Computed values

When TiZrNi (No. 107) is calculated with LDA, the density of states within about 0.2 eV of the Fermi level is 1.177 states/eV per atom and the mean Fermi velocity is 2.320 10⁵ m/s.
We ran WC on cubic HfO2 (Fm-3m) and found that its volume is 10.7 Å³/atom. In the lab, it shows a volume of 11.15 Å³/atom (diffraction).
When Ir₂Ga₃ (No. 164) is calculated with BEEF-vdW, the bulk modulus is 154 GPa.
We ran r²SCAN on Sc₃FeO (No. 221) (-1.5% biaxial strain in the (111) plane) and found that its density of states within about 0.2 eV of the Fermi level is 0.904 states/eV per atom, its spin polarisation near the Fermi level is 38.96 %, its largest spin moment on one atom is 2.838 μB, its energy relative to the unstrained cell is 4.976 meV/atom and its mean in-plane stress, positive in tension is -3.436 GPa.
We ran HSE06 on C₂Ge₇Si₃ (No. 156) and found that its volume is 18.3 Å³/atom.
When MgBe₃Se₃Te (No. 25) is calculated with PBEsol, the volume is 20.3 Å³/atom.
We ran PET-OMat-S (machine-learned potential) on Nb₆VPt (No. 200) and found that its shear modulus (Hill average) is 68.92 GPa, its Young's modulus (Hill average) is 183.3 GPa, its elastic constant C11 is 321.1 GPa, its elastic constant C12 is 108.5 GPa, its elastic constant C44 is 51.20 GPa and its Poisson's ratio (Hill average) is 0.330.
When fluorite-type Al2Cu (Fm-3m) is calculated with r2SCAN+rVV10 (remark: doubtful: it includes the strain energy of another functional's geometry), the energy of formation is -0.19 eV/atom. Experimentally, Al2Cu (θ, I4/mcm) has a formation enthalpy of -40.2 kJ/mol, or -0.139 eV/atom.
We ran PET-OMat-S (machine-learned potential) on In2GaPSb2 (P-4m2) and found that its lowest optical phonon at the zone centre (negative if imaginary) is 33.77 cm⁻¹.
We ran HSE06 on VMo₂NbC₄ (No. 65) and found that its energy of formation is -0.21 eV/atom.
When Mg₂CdHgZnS₅ (No. 8) is calculated with r²SCAN, the highest zone-centre vibration of the computed cell is 357.2 cm⁻¹ and the energy of mixing from Mg2Hg2ZnS5 and Mg2Cd2ZnS5 in the Cm structure is 0.332 meV/atom.
We ran r²SCAN on LaPbO2Br (I4mm) and found that its energy of formation is -2.52 eV/atom.
We ran rVV10 on ZrTaSe₂Te₂ (No. 156) and found that its elastic constant C33 is 47.23 GPa, its elastic constant C44 is 14.05 GPa and its Poisson's ratio (Hill average) is 0.244.
We ran PBEsol on LuCo₂Ge₂ (No. 139) (+1.5% uniaxial strain along [001]) and found that its volume is 14.9 Å³/atom.
We ran r2SCAN+rVV10 on Al₆Pb₅ (No. 167) and found that its energy of formation is 0.31 eV/atom.
We ran HSE06 on MoAl2 (Pmmn) (on the lattice of TiAl2) and found that its density of states within about 0.2 eV of the Fermi level is 0.488 states/eV per atom.
When Ca₂Rh₃As (No. 166) (+1% biaxial strain in the (0001) plane) is calculated with HSE06, the volume is 17.6 Å³/atom.
When BeCN₂ (No. 119) (at 2.5 GPa) is calculated with PET-OMat-S (machine-learned potential), the volume is 9.4 Å³/atom.
When SnGe₄Si (No. 44) is calculated with LDA, the lowest optical phonon at the zone centre (negative if imaginary) is 62.96 cm⁻¹.
We ran MACE-MPA-0 (machine-learned potential) on VMo5Ge2 (P-4m2) and found that its shear modulus (Hill average) is 102.0 GPa, its Young's modulus (Hill average) is 268.6 GPa, its elastic constant C11 is 421.1 GPa, its elastic constant C12 is 169.1 GPa, its elastic constant C13 is 156.2 GPa and its elastic constant C33 is 396.6 GPa.
We ran PBEsol on SrMnGe (P4/nmm) (+1% uniaxial strain along [001]) and found that its volume is 23.9 Å³/atom. As measured, unstrained SrMnGe (P4/nmm) has a volume of 24.26 Å³/atom (diffraction).
When W₂CuAl (No. 47) is calculated with BEEF-vdW (remark: without LO-TO splitting), the top optical phonon is 343 cm-1.
When ZrRhNiCu (Pmmm) is calculated with r²SCAN, the volume is 14.0 Å³/atom.
We ran r2SCAN+rVV10 on Ti2SSe2Te (P3m1) and found that its energy of formation is -1.26 eV/atom.
We ran r²SCAN on Ba₂Fe₂OSe₂F₂ (No. 139) and found that its energy of formation is -2.30 eV/atom.
When HfTiMoPd (P4mm) is calculated with WC, the density of states within about 0.2 eV of the Fermi level is 0.682 states/eV per atom and the mean Fermi velocity is 3.618 10⁵ m/s.
When HfZrSeTe3 (Cm) is calculated with rVV10, the volume is 30.2 Å³/atom.
When CuInSn (No. 131) is calculated with HSE06, the volume is 21.7 Å³/atom.
When copper sesquioxide (No. 43) is calculated with HSE06, the theoretical smallest direct gap is 1.446 eV.
When CdMg₃S₂Te₂ (No. 6) is calculated with HSE06, the mean distance from the Mg site to its 4 nearest neighbours is 2.641 Å.
When Pd3Sn (Pmmn) is calculated with r²SCAN, the lowest optical phonon at the zone centre (negative if imaginary) is 63.55 cm⁻¹.
We ran HSE06 on BaZn2GeGa (I4mm) and found that its theoretical band gap is 0.00 eV.